C3H10Cl2N2Pt (Pbcm): theory against experiment

Volume. Calculations give 10.08 Å³/atom with r2SCAN+rVV10. Measurements give 10.96 Å³/atom (296 K, diffraction).